DFT results

r²SCAN predicts that the Tl13Sb5O2 (001) surface (space group No. 2) has an adsorption energy of whole H2O in r2SCAN of -0.57 eV.

r²SCAN gives sodium iridium oxide (Na3Ir4O12) (space group No. 1) a volume of 13.3 Å³/atom.

r2SCAN+rVV10 predicts that Cs2Hf8NiBe7HgTe8 (space group No. 1) has a volume of 23.3 Å³/atom.

r2SCAN+rVV10 predicts that thallium tantalum telluride (Tl3TaTe4) (space group No. 62) has a density of 7.33 g/cm³, an energy above competing phases of 40 meV/atom and a cohesive energy of 3.50 eV/atom.

r²SCAN predicts that Ni5Tl2Ga intermetallic (space group No. 139) (remark: the magnetic order is undecided) has a largest atomic moment of 0.53 μB, a magnetisation of 0.14 T, a size of the spin polarisation at Fermi level of 8 % and a lead of parallel spins over the best other order of 3.4 meV per magnetic atom.

r²SCAN gives H8Si12C4O23F2 (space group P1) a net magnetic moment of 0.00 μB/atom.

HSE predicts that GeSe (space group No. 63) has a calculated band gap of 0.00 eV. Experiment gives GeSe (Pnma) a band gap of 1.13 eV (single crystal, room-temperature absorption).

r2SCANh gives Ag2In2TeSe3 (space group No. 5) a calculated least direct gap of 0.98 eV, a density of 5.72 g/cm³ and an energy above competing phases of 7 meV/atom.

r²SCAN gives sodium iron germanide (NaFe4Ge2) (space group No. 136) a formation energy of 0.06 eV/atom.

r²SCAN predicts that Ta4CN3H3 (space group No. 187) has a density of 13.62 g/cm³, a cohesive energy of 6.07 eV/atom and a states at Fermi level of 0.20 per eV per atom.

r2SCAN+rVV10 gives ilmenite-type TlSbO3 a volume of 17.2 Å³/atom. In the lab, TlSbO3 (P6322) shows a volume of 17.40 Å³/atom (diffraction).

r2SCAN, against HSE06's band edges predicts that a substitutional N impurity at the O site in TlIn(BO3)2 (space group No. 155) has a defect's donor level, below the conduction-band bottom of 2.70 eV, a defect's acceptor level, above the valence-band top of 2.18 eV and a depth of N's deepest level of 0.80 eV.